Computed values

Q: What does GGA-PBEsol give for ZrTi$_3$Si$_3$Ge (Pm)?
A: The V/N is 15.5 Å3/atom.

Q: What does r²SCAN give for Li2CdSiTe4 (I-4)?
A: The V/N is 31.1 Å3/atom.

Task: estimate the PBEsol+U result for FePI (Pmn2$_1$) (+2% uniaxial strain along [010]).
Answer: V/N 17.7 Å3/atom

Q: What does PBE+D3(BJ) give for W3MoS7Se (P3m1)?
A: The V/N is 17.7 Å3/atom.

Task: estimate the GGA-PBE result for Ag$_3$CuI$_4$ (R$\bar{3}$m).
Answer: V/N 27.8 Å3/atom

Task: estimate the r2SCAN+D3(BJ) result for Sn$_6$SbAs$_3$ (R$\bar{3}$m).
Answer: V/N 31.3 Å3/atom

Q: What does BLYP give for Hg4Se3S (P-43m)?
A: The V/N is 32.4 Å3/atom.

Task: estimate the GFN1-xTB (tight binding) result for rock-salt gallium nitride (Fm$\bar{3}$m) (at 10 GPa).
Answer: V/N 10.2 Å3/atom
In experiments on GaN (P63mc) at ambient pressure, the volume is 11.52 Å³/atom (diffraction).

Task: estimate the GGA-PBEsol result for In7Te10 (R32) (+1.2% biaxial strain in the (11-20) plane).
Answer: V/N 35.9 Å3/atom
In experiments on unstrained In7Te10 (R32), the volume is 35.52 Å³/atom (diffraction).

Q: What does LDA give for Sc2InAlN4 (P2/m)?
A: The V/N is 10.6 Å3/atom.

Task: estimate the r2SCAN+rVV10 result for Cr$_2$PBr$_2$I (Pmm2) (no spin).
Answer: V/N 21.7 Å3/atom

Task: estimate the r²SCAN result for tungsten triselenide (Pm$\bar{3}$m).
Answer: V/N 29.6 Å3/atom

Q: What does GGA-PBE give for Ru4CSi3 (R3)?
A: The V/N is 12.8 Å3/atom.

Task: estimate the GGA-PBEsol result for WSiC$_2$ (Cm) (-1.6% biaxial strain in the (001) plane).
Answer: V/N 11.3 Å3/atom

Q: What does GGA-PBEsol give for cesium sodium lanthanum chloride (P4/mmm) (at 8 GPa)?
A: The V/N is 26.3 Å3/atom.

Task: estimate the PET-OMat-S+D3(BJ) (machine-learned potential) result for manganese(II) sulfide (Cmc2$_1$) (remark: doubtful).
Answer: V/N 21.6 Å3/atom
In the lab, MnS (F-43m) shows a volume of 21.95 Å³/atom (diffraction).